Simulation summary

formula  space group  system  method  remark  highest Γ-point phonon frequency [cm^-1]  experiment
rutile-type zirconium dioxide  -  -  PBEsol  without LO-TO splitting  768  ZrO2 (monoclinic, P21/c): highest zone-centre phonon 753 cm⁻¹ (powder, Raman spectroscopy)
PbSi<sub>4</sub>C<sub>2</sub>Ge<sub>3</sub>  Imm2, no. 44  -  MACE-MPA-0 (machine-learned potential)  without LO-TO splitting  611  -
AgScSSe  Cm, no. 8  under biaxial strain of -3% in the (010) plane, other dimensions fixed  r2SCAN  without LO-TO splitting  327  -
Ga<sub>3</sub>PAs<sub>2</sub>  I-4m2, no. 119  biaxial ε<sub>∥</sub> = +2.4%, (001) plane  r2SCAN  without LO-TO splitting  342  -
MnNbTa  Imma, no. 74  -  HISS  doubtful: the cell isn't fully relaxed; without LO-TO splitting  353  -
CaYIrRh3  R3m  +3.6% shear strain between [0001] and [1-100]  r2SCAN  without LO-TO splitting  257  -
MAX-phase GaMo<sub>2</sub>C  -  under biaxial strain of +2% in the (0001) plane, other dimensions fixed  PBEsol  without LO-TO splitting  593  -
Al8P4As3Sb  P3m1  -  r2SCAN  without LO-TO splitting  466  -
PdNiAuIn  Pmmm  -3% biaxial strain in the (001) plane  SevenNet-0 (machine-learned potential)  doubtful: it relaxed to a cell whose proportions differ from the given one's by over 8%; without LO-TO splitting  210  -
Mg6CuZn  I4/mmm  -  PBEsol  without LO-TO splitting  258  -
Al<sub>3</sub>N<sub>2</sub>Sb  I-4m2, no. 119  -  HSE06  without LO-TO splitting  732  -
ZnHgS<sub>2</sub>  Pmn2<sub>1</sub>, no. 31  -  LDA  without LO-TO splitting  336  -
scandium dioxide  P-1, no. 2  -  PBEsol  without LO-TO splitting  1040  -
AlSc<sub>2</sub>CaO  P4/mmm, no. 123  -  HSE06  without LO-TO splitting  461  -
Sc2GaN3  C2/m  -  r2SCAN  without LO-TO splitting  706  -
SrBa<sub>2</sub>As<sub>2</sub>  P-3m1, no. 164  -  r2SCAN  without LO-TO splitting  144  -
ottemannite Sn2S3  Pnma  -  r²SCAN+rVV10  without LO-TO splitting  323  -
BeSrSbH  P3m1, no. 156  uniaxial strain ε = -1.5% along [0001]  SOGGA11  without LO-TO splitting  1449  -
carbon dioxide phase I  -  -  vdW-DF2  without LO-TO splitting  2295  CO2 (alpha-CO2 (cubic), Pa-3): highest zone-centre phonon 2344 cm⁻¹ (film, 65 K, infrared transmission spectroscopy)
Ti2SiC  P4/mmm  +1% uniaxial strain along [100], other dimensions held  HSE06  without LO-TO splitting  550  -
Cu<sub>3</sub>CaGe  P4mm, no. 99  -  PBEsol  without LO-TO splitting  281  -
Hg<sub>3</sub>MgS<sub>4</sub>  P-43m, no. 215  -  HSE06  without LO-TO splitting  324  -
SnHf<sub>2</sub>Se<sub>4</sub>Te<sub>2</sub>  P3m1, no. 156  -  rev-vdW-DF2  without LO-TO splitting  216  -
Sn₄SSeTe₂  R3m  (11-20) biaxial strain, ε = +2.4%  PET-OMat-S (machine-learned potential)  doubtful: the cells may differ in a second way, such as a distortion that only some of them made, so their differences needn't come from the stated change; without LO-TO splitting  188  -
PtTe2  P-3m1  -0.5% uniaxial strain along [11-20]  HSE06  without LO-TO splitting  177  -
Ti<sub>2</sub>Ge<sub>5</sub>C<sub>7</sub>  R3m, no. 160  -  PBEsol  without LO-TO splitting  761  -
VWTa<sub>2</sub>C<sub>2</sub>  Pm, no. 6  -  PBEsol  without LO-TO splitting  736  -
Cd<sub>2</sub>ZnSe<sub>3</sub>  P3m1, no. 156  -  Stillinger-Weber (force field)  without LO-TO splitting  314  -
Ni<sub>2</sub>Y<sub>2</sub>Te  P-6m2, no. 187  biaxial ε<sub>∥</sub> = -2%, (0001) plane  PBEsol  without LO-TO splitting  293  -
La2PdCuGe2  P-6m2  -  r2SCAN  without LO-TO splitting  227  -
AgScSe<sub>2</sub>  P3m1, no. 156  -  PET-OMat-S (machine-learned potential)  without LO-TO splitting  252  -
ZnCsAs  P6<sub>3</sub>/mmc, no. 194  -  LDA  without LO-TO splitting  245  -